Computed values

Within DFT-HSE06, InAlBN₃ (P3̄m1, #164) (on the lattice of GaAlBN3) is found to have a calculated bandgap energy of 0.0 eV.
InAlPAs (P3m1) (+1% biaxial strain in the (0001) plane) was studied in PBE0@PBE, where its calculated bandgap energy equals 2.5 eV.
NaInS₂ (R3̄m, #166) (+2% biaxial strain in the (0001) plane) was studied in DFT (LDA), where its calculated bandgap energy equals 1.7 eV. In experiments on unstrained NaInS2 (R-3m), the band gap is 2.3 eV.
ruthenium monosilicide (F4̄3m, #216) was studied in DFT-HSE06 (remark: doubtful: the step to a band edge, which was taken from another method's bands, may not hold here), where its calculated bandgap energy equals 0.6 eV. As measured, RuSi (P213) has a band gap of 0.26 eV (electrical transport).
FePtB₂ (Pmc2₁, #26) (on the lattice of FeNiB2) was studied in DFT-PBEsol, where its calculated bandgap energy equals 0.0 eV.
Within HSE06@PBE, SrGa2HfO6 (R32) is found to have a calculated bandgap energy of 5.0 eV.
Within PBE+D3(BJ), AgAlPCl (R3m) (remark: doubtful: the gap is so narrow that the bands may be crossed or inverted) is found to have a calculated bandgap energy of 0.1 eV.
Within DFT-PBE, manganese(II) telluride (Cmcm, #63) (+1.2% uniaxial strain along [010]) is found to have a calculated bandgap energy of 0.0 eV. Experiment gives MnTe (P63/mmc) a band gap of 1.3 eV (roughly, an indirect gap, at liquid-helium temperature, on a bulk sample).
GeSi₃ (Pmn2₁, #31) (+1.5% biaxial strain in the (001) plane) was studied in GW (G₀W₀@PBE) (remark: doubtful: the step to a band edge, which was taken from another method's bands, may not hold here), where its calculated bandgap energy equals 0.7 eV.
Pb₂SSe (R3̄m, #166) (started as R-3m) was studied in DFT-PBEsol, where its calculated bandgap energy equals 0.3 eV. Experimentally, PbS0.5Se0.5 (alloy, Fm-3m) has a band gap of 0.33 eV (300 K).
Within DFT-PBE, La₂MnN₂Cl₂ (I4/mmm, #139) is found to have a calculated bandgap energy of 0.0 eV.
Within GFN1-xTB (tight binding), γ-cuprous bromide (F4̄3m, #216) (started as I-4m2) is found to have a calculated bandgap energy of 2.2 eV. As measured, it has a band gap of 2.94 eV (cubic, 300 K, direct).